Simulation summary

According to HSE06 hybrid DFT, a (010) thin film of Y₆C₂NTe₃ (about 11 Å thick ({11-20} on the underlying hexagonal axes)) has a density of states N(E) averaged over approximately EF ± 0.2 eV of 0.325 states/eV per atom. At the DFT (PBEsol) level, the (100) surface of HfGe2BiO8 (space group I-4m2) (10.2 Å film) shows a workfunction of 6.81 eV. According to r2SCAN meta-GGA, the (1 0 0) facet of Ti₃SnC (space group P4/mbm) (11.8 Å film) has a workfunction of 2.85 eV. At the HSE06 hybrid DFT level, the Ta_{Ge} defect (site 2 of 3) in IrGe₄ (space group P3₁21) (1 in 24) shows a ΔE_sub of 0.78 eV. According to HLE16, Al₄C₃ (space group C2/m) has a calculated VBM–CBM gap of 1.78 eV. In experiments on Al4C3 (R-3m), the band gap is 2.3 eV (single crystal, optical absorption). At the rVV10 level, a 2D sheet of ZrPtSSe₃ (space group Pm) (3 layers) shows a cleavage energy Ecl of 0.48 J m⁻². According to DFT-LDA, the Zr_{Al} defect in rhombohedral BiAlO₃ (1 in 8) has a calculated largest spacing between adjacent energy levels near the Fermi level of 2.524 eV and a calculated highest occupied to lowest unoccupied eigenvalue gap of 0.000 eV. At the HSE06+D3(BJ) level, the Zn_{In} defect (4-fold site) in In₂Te₃ (space group P1) (1 in 14) (remark: doubtful) shows a ΔE_sub of 0.49 eV. At the SevenNet-0 (machine-learned potential) level, Pd4Au (space group Immm) shows a lowest optical phonon frequency at Γ (imaginary shown as negative) of 55.18 cm-1. According to DFT (PBEsol), CsGaBiH (space group P3m1) has a formation energy per atom of -0.28 eV/atom. According to HSE06 hybrid DFT, the (0 1 0) facet of HfTi₇N₄ (space group Imm2) (3.5 Å film) has a density of states N(E) averaged over approximately EF ± 0.2 eV of 0.670 states/eV per atom. According to vdW-DF2, the V_{H}⁰ defect in Cs₃CoH₆ (space group Fm3̄m) (30-atom cell) has a net magnetic moment of the simulation cell (spin only) of 1 Bohr magnetons and a max. atomic spin moment ms of 0.741 Bohr magnetons.